r2SCAN predicts that monoclinic Lu2OsO5 (space group C2/m, monoclinic) has an average volume per atom of 12.6 Å³/atom.
PBE gives SmCd2 (space group Fd-3m) an average volume per atom of 25.1 Å³/atom. In the lab, SmCd2 (P-3m1) shows a volume of 24.75 Å³/atom (diffraction).
r2SCAN predicts that tetragonal Sr2NiWO6 (space group I4/m, tetragonal) has an average volume per atom of 12.2 Å³/atom. In experiments on it, the volume is 12.22 Å³/atom (diffraction).
r2SCAN predicts that triclinic TlAgF6 (space group P-1, triclinic) has an average volume per atom of 13.6 Å³/atom.
r2SCAN predicts that orthorhombic B2O3 (space group Fdd2, orthorhombic) has an average volume per atom of 10.7 Å³/atom. In the lab, B2O3 (P3121) shows a volume of 9.05 Å³/atom (diffraction).
r2SCAN predicts that monoclinic Li4TeO4 (space group C2/m, monoclinic) has an average volume per atom of 11.8 Å³/atom.
r2SCAN predicts that tetragonal Li6NI3 (space group I4/m, tetragonal) has an average volume per atom of 21.6 Å³/atom.
r2SCAN+U predicts that monoclinic MnFe2TcO6 (space group Pc, monoclinic) has an average volume per atom of 10.8 Å³/atom.